wurtzite SiGe (space group P63mc), -2.4% biaxial strain in the (0001) plane / PBE (remark: without LO-TO splitting) / ω_max(Γ): 418 cm-1 [experiment: Si0.5Ge0.5 (diamond-type random alloy, Fd-3m): highest zone-centre phonon 490 cm⁻¹ (film, 300 K, Raman scattering)]
WSiC2 (space group P63mc) / PBEsol (remark: without LO-TO splitting) / ω_max(Γ): 781 cm-1
tantalum nitride (TaN) (space group P63mc, hexagonal) / PBEsol (remark: without LO-TO splitting) / ω_max(Γ): 666 cm-1
rock-salt calcium selenide, uniaxial strain ε = +1.2% along [111] / PBEsol (remark: without LO-TO splitting) / ω_max(Γ): 181 cm-1 [experiment: unstrained CaSe (Fm-3m): highest zone-centre phonon 168 cm⁻¹ (single crystal, infrared reflection)]
InGaSSe, sheet, biaxial strain ε∥ = +1.5% / PBE (remark: without LO-TO splitting) / ω_max(Γ): 290 cm-1
vanadium disulfide (VS2) (space group P-3m1, trigonal), +3.6% (0001) biaxial strain, out-of-plane dimension fixed / PBE+D3(BJ) (remark: without LO-TO splitting) / ω_max(Γ): 411 cm-1 [experiment: unstrained VS2 (P-3m1): highest zone-centre phonon 390 cm⁻¹ (powder, 5 K, far-infrared absorption in a CsI pellet)]
KMgSb (space group P4/nmm), -3% biaxial strain in the (001) plane / LDA (remark: doubtful; without LO-TO splitting) / ω_max(Γ): 316 cm-1
wurtzite cadmium sulphide, ε_biax = +2% in the (0001) plane / PBE (remark: without LO-TO splitting) / ω_max(Γ): 274 cm-1 [experiment: CdS (F-43m): highest zone-centre phonon 246 cm⁻¹ (film, 4.1 nm, 100 K, in situ resonant Raman)]
barium aluminum tantalate (Ba2AlTaO6) (space group P4/mmm, tetragonal) / PET-OMat-S (machine-learned potential) (remark: without LO-TO splitting) / ω_max(Γ): 677 cm-1
AlIn2P2As (space group I-4m2) / PBE (remark: without LO-TO splitting) / ω_max(Γ): 387 cm-1
CdHgS2 (space group P3m1, trigonal), uniaxial strain ε = +1% along [0001] / PBEsol (remark: without LO-TO splitting) / ω_max(Γ): 289 cm-1
L12 TaRh3 / PET-MAD-S 1.6 (machine-learned potential) (remark: without LO-TO splitting) / ω_max(Γ): 217 cm-1